DFT results

When CuMg5O6 in C2/m, #12 is calculated with SevenNet-0 (machine-learned potential), the G_Hill is 87.57 GPa, the VRH-averaged elastic modulus E is 220.8 GPa, the ν_VRH is 0.261, the polycrystalline longitudinal elastic wave velocity vl is 8.213 km s⁻¹, the shear sound speed (polycrystalline) is 4.673 km s⁻¹ and the Debye temperature from elastic constants is 725.2 K.

When GeO8SiSn2 in P2/m, #10 is calculated with rigid-ion Morse (force field), the G_Hill is 129.2 GPa, the VRH-averaged elastic modulus E is 331.2 GPa, the ν_VRH is 0.282, the polycrystalline longitudinal elastic wave velocity vl is 8.265 km s⁻¹, the shear sound speed (polycrystalline) is 4.554 km s⁻¹ and the Debye temperature from elastic constants is 693.2 K.

We ran PET-MAD-S 1.6 (machine-learned potential) on SnSi3 in P3m1 and found that its G_Hill is 40.72 GPa, its VRH-averaged elastic modulus E is 102.7 GPa, its elastic constant C11 is 127.0 GPa, its elastic constant C12 is 47.47 GPa, its elastic constant C13 is 32.86 GPa and its elastic constant C33 is 165.8 GPa.

We ran SevenNet-l3i5 (machine-learned potential) on CuNiSn2 in Pmma, #51 and found that its G_Hill is 18.92 GPa and its VRH-averaged elastic modulus E is 53.16 GPa.

When Zr2HfCN2 in I4/mmm is calculated with PET-MAD-S 1.6 (machine-learned potential), the G_Hill is 151.0 GPa, the VRH-averaged elastic modulus E is 365.6 GPa, the elastic constant C11 is 402.0 GPa, the elastic constant C12 is 167.3 GPa, the elastic constant C13 is 69.10 GPa and the elastic constant C33 is 478.2 GPa.

When RuRhCo8 in P3m1 is calculated with MACE-MPA-0 (machine-learned potential), the G_Hill is 102.0 GPa, the VRH-averaged elastic modulus E is 263.2 GPa, the elastic constant C11 is 366.8 GPa, the elastic constant C12 is 153.2 GPa, the elastic constant C13 is 112.0 GPa and the elastic constant C33 is 391.1 GPa.

When Mg3O4Zn in R-3m, #166 is calculated with PET-OMAD-S (machine-learned potential), the G_Hill is 105.8 GPa, the VRH-averaged elastic modulus E is 263.6 GPa and the E − E(Pm-3m) is 6.22 meV per atom.

When aurous chloride in P42/ncm, #138 is calculated with optB88-vdW, the G_Hill is 6.84 GPa, the VRH-averaged elastic modulus E is 18.45 GPa, the elastic constant C11 is 27.72 GPa, the elastic constant C12 is 21.62 GPa and the elastic constant C13 is 16.14 GPa.

We ran SevenNet-0 (machine-learned potential) on S2TeZn3 in P3m1, #156 and found that its G_Hill is 20.18 GPa, its VRH-averaged elastic modulus E is 54.49 GPa, its elastic constant C11 is 91.21 GPa, its elastic constant C12 is 47.72 GPa, its elastic constant C13 is 41.46 GPa and its elastic constant C33 is 102.3 GPa.

We ran PET-OMat-S (machine-learned potential) on Fe4GaS8 in F-43m, #216 (remark: not the ground state) and found that its G_Hill is 34.98 GPa, its VRH-averaged elastic modulus E is 87.24 GPa, its elastic constant C11 is 92.55 GPa, its elastic constant C12 is 39.99 GPa, its elastic constant C44 is 42.35 GPa and its ν_VRH is 0.247.

We ran PET-MAD-S 1.6 (machine-learned potential) on Al2AsP in F-43m, #216 and found that its G_Hill is 43.35 GPa, its VRH-averaged elastic modulus E is 108.5 GPa, its maximum zone-centre phonon frequency ω_max of the modelled cell is 409.5 cm-1 and its energy relative to the ordered R3m structure is 0.164 meV per atom.

We ran MACE-MPA-0 (machine-learned potential) on Hf3MoNb2N6 in P-3m1 and found that its G_Hill is 95.32 GPa, its VRH-averaged elastic modulus E is 255.2 GPa, its elastic constant C11 is 399.4 GPa, its elastic constant C12 is 201.2 GPa, its elastic constant C13 is 214.2 GPa and its elastic constant C33 is 322.7 GPa.

As measured, CdTe (F-43m) has a shear modulus of 14.2 GPa. As measured, CdTe (zincblende, F-43m) has a Young's modulus of 37 GPa. When wurtzite cadmium(II) telluride in P63mc, #186 is calculated with PBEsol+D3(BJ), the G_Hill is 9.35 GPa, the VRH-averaged elastic modulus E is 26.33 GPa, the elastic constant C11 is 60.50 GPa, the elastic constant C12 is 46.67 GPa and the elastic constant C13 is 35.63 GPa.

When WMoN2 in P3m1 (P3m1 order with 6% unlike pairs) is calculated with PET-OMat-S (machine-learned potential), the G_Hill is 202.3 GPa, the VRH-averaged elastic modulus E is 511.7 GPa, the elastic constant C11 is 610.1 GPa, the elastic constant C12 is 251.9 GPa, the elastic constant C13 is 205.2 GPa and the elastic constant C33 is 722.7 GPa.

When Ru6W in I4/mmm, #139 is calculated with PET-OMat-S (machine-learned potential), the G_Hill is 142.8 GPa, the VRH-averaged elastic modulus E is 367.3 GPa, the ν_VRH is 0.286, the polycrystalline longitudinal elastic wave velocity vl is 6.000 km s⁻¹, the shear sound speed (polycrystalline) is 3.285 km s⁻¹ and the Debye temperature from elastic constants is 450.7 K.

We ran DFT-LDA on zinc blende aluminum monophosphide and found that its G_Hill is 47.46 GPa, its VRH-averaged elastic modulus E is 121.1 GPa, its elastic constant C11 is 132.8 GPa, its elastic constant C12 is 68.63 GPa and its elastic constant C44 is 61.73 GPa.

We ran SevenNet-0 (machine-learned potential) on HfMoO8Zr2 in P-4m2, #115 and found that its G_Hill is 48.72 GPa, its VRH-averaged elastic modulus E is 133.5 GPa, its elastic constant C11 is 329.5 GPa, its elastic constant C12 is 216.9 GPa, its elastic constant C13 is 71.09 GPa and its elastic constant C33 is 239.7 GPa.

As measured, Te (P3121) has a shear modulus of 16.7 GPa (A8), a Young's modulus of 41.2 GPa (291 K), a C11 of 33 GPa (single crystal), a C12 of 8.45 GPa (single crystal), a C13 of 24.9 GPa (trigonal, single crystal, constant electric field) and a C33 of 72.2 GPa (single crystal, 295 K, sound velocity). When trigonal Te in P3121 is calculated with PBE+D3, the G_Hill is 20.81 GPa, the VRH-averaged elastic modulus E is 51.01 GPa, the elastic constant C11 is 47.24 GPa, the elastic constant C12 is 11.34 GPa, the elastic constant C13 is 26.16 GPa and the elastic constant C33 is 74.04 GPa.

When In2GaAlO6 in R3 is calculated with MACE-MPA-0 (machine-learned potential), the G_Hill is 81.32 GPa, the VRH-averaged elastic modulus E is 210.1 GPa, the elastic constant C11 is 320.3 GPa, the elastic constant C12 is 146.0 GPa, the elastic constant C13 is 91.98 GPa and the elastic constant C33 is 241.4 GPa.

In experiments on SnSe (Pnma), the shear modulus is 9.7 GPa (ultrasonic pulse echo). In experiments on SnSe (α, Pnma), the Young's modulus is 39 GPa and the Poisson's ratio is 0.22. When rock salt stannous selenide in Fm-3m, #225 is calculated with GGA-PBE, the G_Hill is 28.81 GPa, the VRH-averaged elastic modulus E is 72.11 GPa, the elastic constant C11 is 122.8 GPa, the elastic constant C12 is 11.16 GPa, the elastic constant C44 is 17.89 GPa and the ν_VRH is 0.252.

When LaNi2O6Y in P4/mmm, #123 is calculated with SevenNet-0 (machine-learned potential), the G_Hill is 77.91 GPa, the VRH-averaged elastic modulus E is 201.3 GPa, the elastic constant C11 is 317.3 GPa, the elastic constant C12 is 81.78 GPa, the elastic constant C13 is 84.47 GPa and the elastic constant C33 is 316.7 GPa.

We ran MACE-MPA-0 (machine-learned potential) on Ti2SiGe in Pmmm and found that its G_Hill is 35.92 GPa and its VRH-averaged elastic modulus E is 97.52 GPa.

We ran SevenNet-l3i5 (machine-learned potential) on CaFe2O6Sr in P4/mmm, #123 and found that its G_Hill is 61.37 GPa, its VRH-averaged elastic modulus E is 157.7 GPa, its elastic constant C11 is 201.2 GPa, its elastic constant C12 is 83.55 GPa, its elastic constant C13 is 82.37 GPa and its elastic constant C33 is 201.4 GPa.

Measurements on InAs (F-43m) find a shear modulus of 30.5 GPa (isotropic average), a Young's modulus of 74 GPa and a Poisson's ratio of 0.282 (isotropic average of measured elastic constants). We ran PBEsol+D3(BJ) on indium monoarsenide in Pa-3, #205 and found that its G_Hill is 26.31 GPa, its VRH-averaged elastic modulus E is 69.01 GPa, its elastic constant C11 is 96.02 GPa, its elastic constant C12 is 43.49 GPa, its elastic constant C44 is 26.34 GPa and its ν_VRH is 0.311.

When HfS8Zr3 in I-42m, #121 is calculated with SevenNet-0 (machine-learned potential), the G_Hill is 18.53 GPa, the VRH-averaged elastic modulus E is 52.76 GPa, the elastic constant C11 is 199.2 GPa, the elastic constant C12 is 88.64 GPa, the elastic constant C13 is 79.63 GPa and the elastic constant C33 is 154.6 GPa.

When Ba3S2Se in P-6m2, #187 is calculated with PET-MAD-S 1.6 (machine-learned potential), the G_Hill is 22.27 GPa, the VRH-averaged elastic modulus E is 56.68 GPa, the elastic constant C11 is 66.72 GPa, the elastic constant C12 is 27.38 GPa, the elastic constant C13 is 26.39 GPa and the elastic constant C33 is 81.61 GPa.

When SnCSi6 in P-42m is calculated with SevenNet-l3i5 (machine-learned potential), the G_Hill is 36.09 GPa, the VRH-averaged elastic modulus E is 95.74 GPa, the elastic constant C11 is 130.1 GPa, the elastic constant C12 is 74.78 GPa, the elastic constant C13 is 74.67 GPa and the elastic constant C33 is 119.2 GPa.

When rubidium copper trifluoride in Pm-3m, #221 is calculated with PET-OMat-S (machine-learned potential), the G_Hill is 32.18 GPa, the VRH-averaged elastic modulus E is 83.62 GPa, the elastic constant C11 is 105.2 GPa, the elastic constant C12 is 51.59 GPa and the elastic constant C44 is 36.37 GPa.

We ran PET-OMat-S (machine-learned potential) on ZrTaN2 in P-3m1 and found that its G_Hill is 132.3 GPa, its VRH-averaged elastic modulus E is 339.3 GPa, its elastic constant C11 is 394.5 GPa, its elastic constant C12 is 138.4 GPa, its elastic constant C13 is 204.1 GPa and its elastic constant C33 is 492.1 GPa.

When LaO6Sc2Ti in P-3m1, #164 is calculated with SevenNet-0 (machine-learned potential), the G_Hill is 37.12 GPa, the VRH-averaged elastic modulus E is 102.3 GPa, the elastic constant C11 is 193.6 GPa, the elastic constant C12 is 135.5 GPa, the elastic constant C13 is 120.4 GPa and the elastic constant C33 is 149.1 GPa.

When NbN (hexagonal epsilon, P63/mmc) is measured, the shear modulus is 201 GPa (ceramic, 300 K, ultrasonic measurements). When NbN (hexagonal epsilon-NbN, P63/mmc) is measured, the Poisson's ratio is 0.272 (ceramic, 300 K, ultrasonic interferometry), the longitudinal speed of sound is 8.77 km/s (ceramic, 300 K, ultrasonic interferometry) and the transverse speed of sound is 4.91 km/s (ceramic, 300 K, ultrasonic interferometry). When NbN (ε, hexagonal, P63/mmc) is measured, the Young's modulus is 480 GPa. When WC-type niobium(III) nitride is calculated with MACE-MPA-0 (machine-learned potential), the G_Hill is 177.5 GPa, the VRH-averaged elastic modulus E is 465.0 GPa, the E − E(I41md) is -95.50 meV per atom, the ν_VRH is 0.310, the polycrystalline longitudinal elastic wave velocity vl is 8.904 km s⁻¹ and the shear sound speed (polycrystalline) is 4.671 km s⁻¹.

When Si9Sn5 in R3m, #160 is calculated with MACE-MPA-0 (machine-learned potential), the G_Hill is 27.70 GPa, the VRH-averaged elastic modulus E is 73.66 GPa, the elastic constant C11 is 113.0 GPa, the elastic constant C12 is 54.88 GPa, the elastic constant C13 is 47.78 GPa and the elastic constant C33 is 121.7 GPa.